hybrid DFT (HSE06) run on CdAu₂SiS₃Se in Cm finished: formation enthalpy = -0.37 eV/atom
DFT-PBEsol run on NaHS (sodium sulfhydrate) in P2₁/m finished: formation enthalpy = -0.71 eV/atom [measured: NaHS (R-3m): formation enthalpy -237.23 kJ/mol (298 K)]
TPSS run on HfSnPtTe6 in Cm (remark: doubtful: it includes the strain energy of another functional's geometry) finished: formation enthalpy = -0.38 eV/atom
DFT-PBEsol run on AlIn₂PSb₂ in F222 finished: formation enthalpy = 0.05 eV/atom
RPA@r2SCAN run on NiTiGe in P6̄m2 finished: formation enthalpy = -0.57 eV/atom
hybrid DFT (HSE06) run on Ti4Ir2Si3Ge in Amm2 finished: formation enthalpy = -0.97 eV/atom
WC run on WSnY₄S₂ in P2/m finished: formation enthalpy = -0.95 eV/atom
DFT-PBEsol run on Ga2Al2PAs3 in P3m1 finished: formation enthalpy = -0.40 eV/atom
DFT-PBEsol run on Bi₃Ga₂AlCd₃Te₃ in Cm, ordered, space group Cm, 56% unlike pairs finished: formation enthalpy = -0.14 eV/atom
PET-OMat-S (machine-learned potential) run on Co₂TiGe in Pm3̄m finished: formation enthalpy = -0.35 eV/atom [measured: Co2TiGe (Fm-3m): formation enthalpy -237.2 kJ/mol, or -0.6146 eV/atom (powder, 298 K, high-temperature direct synthesis calorimetry)]
WC run on Sn₄AgAu in I4̄m2 (remark: doubtful: it includes the strain energy of another functional's geometry) finished: formation enthalpy = 0.01 eV/atom
hybrid DFT (HSE06) run on ordered CdMnS₀.₅Se₁.₅ in P1 (remark: doubtful: it includes the strain energy of another functional's geometry) finished: formation enthalpy = -0.92 eV/atom
MACE-MPA-0 (machine-learned potential) run on ordered In₀.₅Ga₀.₅N in P3̄m1 finished: formation enthalpy = 0.16 eV/atom
PET-OMat-S (machine-learned potential) run on Al3Sc2In2N7 in I4/mmm finished: formation enthalpy = -0.88 eV/atom
PET-OMat-S (machine-learned potential) run on Ni₂Fe₂Co₃Mn in P4̄m2 (remark: not the ground state) finished: formation enthalpy = 0.01 eV/atom
TPSS run on ordered RuNiGe₁.₅Si₀.₅ in Pm (remark: doubtful: it includes the strain energy of another functional's geometry) finished: formation enthalpy = -0.35 eV/atom